* MnNaGeO4 in Cmcm: PBE+U a 5.636 angstrom, cell length b 8.672 angstrom, cell parameter along the c axis 6.858 angstrom
* γ-triphosphorus pentanitride, +2.4% biaxial strain parallel to (001): revTPSS effective mass of electrons 0.73 m_0
* PtSi (platinum silicide) in Pm-3m, at the lattice parameters of CoSi: GGA-PBE electronic DOS in a window of about ±0.2 eV centered on the Fermi energy 0.213 states/eV per atom, ⟨vF⟩ 11.84 10⁵ m/s
* SnCs2GeCl6 in P4/m: GGA-PBEsol density 3.591 g cm⁻³, average distance from each atom to its closest neighbor 2.851 angstrom, a 7.570 angstrom, cell parameter along the c axis 5.405 angstrom, Cl-site bond length averaged over the 2 nearest neighbours 2.688 angstrom
* Pb2SbTaO6 in Amm2: DFT-LDA effective mass of electrons 0.55 m_0
* NaCuHgTe2 in P-4m2: GGA-PBEsol formation energy per atom -0.17 eV/atom
* FeP (iron monophosphide) in Pnma, at the lattice parameters of FeAs: DFT-LDA (remark: doubtful: the average over energy may be far from the value at the Fermi level itself, and can even change the other way) electronic DOS in a window of about ±0.4 eV centered on the Fermi energy 0.587 states/eV per atom
* GeSb2Te4 (GST124) in I-4m2: GGA-PBE a 6.102 angstrom, cell parameter along the c axis 12.10 angstrom, density 6.095 g cm⁻³, average distance from each atom to its closest neighbor 3.021 angstrom, shortest bond length from Sb to its first coordination sphere 3.051 angstrom, distance from antimony to the furthest atom in its first coordination sphere 3.068 angstrom [experimental value: GeSb2Te4 (stable, layered, R-3m): density 6.467 g/cm³ (calculated from lattice parameters)]
* HfNiSi4 (hafnium nickel silicide) in R-3m: GGA-PBE (remark: doubtful: it includes the strain energy of another functional's geometry) formation energy per atom -0.33 eV/atom
* intermetallic Co3Pd in C2/m, FM ordering: GGA-PBEsol electronic DOS in a window of about ±0.2 eV centered on the Fermi energy 0.993 states/eV per atom, ⟨vF⟩ 3.015 10⁵ m/s, spin polarisation in the vicinity of the Fermi level -72.34 %, maximum site-projected spin moment 1.726 Bohr magnetons
* SbFeO2F2 in C2/c, +1% biaxial strain parallel to (100): SevenNet-0 (machine-learned potential) E_strain 0.940 meV per atom, mean in-plane normal stress in the tension-positive convention 1.078 GPa
* intermetallic LiMgPtSn in F-43m: PBEsol+SOC calculated E_gap 0.00 eV
* Cs2Se5 (cesium selenide) in P212121: PBEsol+D3(BJ) (remark: doubtful: it includes the strain energy of another functional's geometry) formation energy per atom -0.54 eV/atom
* NbP (niobium phosphide) in I41md: GGA-PBEsol B0 202 GPa [experimental value: bulk modulus 207 GPa (synchrotron XRD in a diamond anvil cell)]
* intermetallic ReFePt4Ga2 in R-3m: GGA-PBEsol (remark: doubtful) electronic DOS in a window of about ±0.2 eV centered on the Fermi energy 0.908 states/eV per atom, spin polarisation in the vicinity of the Fermi level -27.37 %, maximum site-projected spin moment 3.014 Bohr magnetons
* InGa3Te4 (indium gallium telluride) in P3m1, uniaxial strain ∥ [1-100]: -1%: PBE+D3(BJ) a 4.105 angstrom, cell parameter along the c axis 33.60 angstrom, density 5.616 g cm⁻³, average distance from each atom to its closest neighbor 2.623 angstrom, shortest bond length from In to its first coordination sphere 2.607 angstrom, distance from indium to the furthest atom in its first coordination sphere 2.812 angstrom
* CoAuSi2 (cobalt gold silicide) in Pmn21, uniaxial strain ∥ [100]: -2.4%: SevenNet-0 (machine-learned potential) (remark: doubtful: it relaxed to a cell whose proportions differ from the given one's by over 8%) E_strain 1.319 meV per atom, uniaxial tensile stress (negative in compression) -1.295 GPa
* Ni2AuSn in P4/mmm, +1.2% biaxial strain in the (001) plane: r²SCAN electronic DOS in a window of about ±0.2 eV centered on the Fermi energy 0.511 states/eV per atom, ⟨vF⟩ 4.274 10⁵ m/s, E_strain 1.440 meV per atom, mean in-plane normal stress in the tension-positive convention 1.169 GPa
* HfZrNb2N4 in Pmm2: GGA-PBEsol a 3.034 angstrom, cell length b 5.504 angstrom, cell parameter along the c axis 5.257 angstrom, density 9.677 g cm⁻³, average distance from each atom to its closest neighbor 2.209 angstrom
* MnTe (manganese telluride) in Cmcm, +4.5% biaxial strain parallel to (001): GGA-PBEsol electronic DOS in a window of about ±0.4 eV centered on the Fermi energy 0.613 states/eV per atom, maximum site-projected spin moment 3.726 Bohr magnetons, E_strain 22.07 meV per atom, mean in-plane normal stress in the tension-positive convention 3.795 GPa [experimental value: unstrained MnTe (NiAs type, P63/mmc): ordered moment 5 μB (for Mn)]
* Ta2O5 (tantala) in Pbam, +2.4% (010) biaxial strain, out-of-plane dimension fixed: MACE-MPA-0 (machine-learned potential) (remark: doubtful: it relaxed to a cell whose proportions differ from the given one's by over 8%) E_strain 5.245 meV per atom, mean in-plane normal stress in the tension-positive convention 1.863 GPa
* Zn2SeTe in P-4m2: HSE03 calculated minimum vertical band gap 1.621 eV [experimental value: ZnSe0.5Te0.5 (alloy, F-43m): band gap 2.3 eV]
* Pd6InBBi in P-6: SevenNet-l3i5 (machine-learned potential) lowest Γ-point phonon frequency excluding acoustic modes (imaginary reported as negative) -56.32 cm^-1
* K2VNbO6 in Fm-3m: SCAN calculated minimum vertical band gap 0.792 eV